DFT results

According to DFT (PBEsol), MnRuO3 in R3c has a net spin moment of 0.60 μ_B/atom. According to LDA+U, a 2D form of CoO2 (two layers, parallel, O over O) has a net spin moment of 0.33 μ_B/atom. According to SCAN, CoPdNi in P3m1 has a net spin moment of 0.99 μ_B/atom. According to r2SCAN meta-GGA, FeCoPt4Ni2 in Pmmm (1 + 1 superlattice) has a net spin moment of 1.05 μ_B/atom. At the r2SCAN meta-GGA level, hexagonal close-packed Ni (remark: doubtful) shows a net spin moment of 0.72 μ_B/atom. In experiments on Ni (Fm-3m), the saturation moment per atom is 0.6043 μB. According to DFT (PBEsol), Cr4CN3 in Cmmm (remark: not the ground state) has a net spin moment of 0.78 μ_B/atom. At the DFT (PBE) level, Ni3Ga in Pm-3m shows a net spin moment of 0.19 μ_B/atom. Experiment gives Ni3Ga (Pm-3m) a saturation moment per atom of 0.029 μB (doped with 0.1 at.% Fe; printed per Fe atom, magnetization). At the r2SCAN meta-GGA level, FeRuCo2Ni2 in Pm (1 + 1 superlattice) shows a net spin moment of 1.38 μ_B/atom. At the DFT (PBEsol) level, FeW in Pm-3m (1 + 1 superlattice) shows a net spin moment of 0.88 μ_B/atom. According to DFT (PBE), ordered EuSe0.5Te0.5 in P4/mmm has a net spin moment of 3.50 μ_B/atom. According to r2SCAN meta-GGA, TiCrCo2Sb2 in R3m (remark: doubtful) has a net spin moment of 0.33 μ_B/atom. At the WC level, Pb4MnFeSe4Te2 in P3m1 (1 + 1 superlattice) shows a net spin moment of 0.75 μ_B/atom. At the r2SCAN meta-GGA level, CoIr in P-3m1 (2 + 2 superlattice) shows a net spin moment of 0.99 μ_B/atom. According to RPBE, FeCoSb2PS in Pm (1 + 1 superlattice) has a net spin moment of 0.13 μ_B/atom. According to DFT-LDA, a sheet of MnS2 (two layers, turned 180°, S over Mn) has a net spin moment of 0.89 μ_B/atom. According to DFT-LDA, Ti2FeNiSn2 in P-4m2 (2 + 2 superlattice) has a net spin moment of 0.25 μ_B/atom. At the DFT (PBE) level, CaCoO2 in P4/mmm shows a net spin moment of 0.50 μ_B/atom. At the DFT (PBEsol) level, GdScO3 in P3m1 (1 + 1 superlattice) shows a net spin moment of 1.40 μ_B/atom. At the LDA+U level, MnFeS2O8 in Amm2 (2 + 2 superlattice) shows a net spin moment of 0.75 μ_B/atom. At the DFT (PBEsol) level, CoNiCu in Imm2 shows a net spin moment of 0.74 μ_B/atom. At the PBE+D3(BJ) level, VSnSe2S2 in P2/m (2 + 2 superlattice) shows a net spin moment of 0.14 μ_B/atom. According to DFT (PBEsol), Co2Zn2O2TeSe in P3m1 (2 + 2 superlattice) has a net spin moment of 0.66 μ_B/atom. According to r2SCAN meta-GGA, Pd2Fe2CoPtNi2 in Pmmm (1 + 1 superlattice) has a net spin moment of 1.40 μ_B/atom. According to r2SCAN meta-GGA, MoVS4 in P-6m2 has a net spin moment of 0.16 μ_B/atom. At the HSE03 level, PrTaTe in P4/nmm shows a net spin moment of 0.67 μ_B/atom. At the DFT-LDA level, a 2D form of CoCl2 (two layers, turned 180°, Cl over a deeper Cl) shows a net spin moment of 1.00 μ_B/atom. At the PBE+D3(BJ) level, a 2D form of VTe2 (two layers, turned 180°, Te over Te) shows a net spin moment of 0.23 μ_B/atom. According to DFT (PBEsol), Fe2PtNi in P4/mmm has a net spin moment of 1.64 μ_B/atom. According to r2SCAN+rVV10, FePtPdNi in Pmmm has a net spin moment of 1.27 μ_B/atom. According to rev-vdW-DF2, a 2D form of CoI2 (two layers, parallel, I over I) has a net spin moment of 0.33 μ_B/atom. At the LDA (VWN) level, a sheet of CoBr2 (two layers, parallel, Br over Co) shows a net spin moment of 1.00 μ_B/atom. According to r2SCAN meta-GGA, Fe4Co2AgAu in Pmmm (1 + 1 superlattice) has a net spin moment of 1.92 μ_B/atom.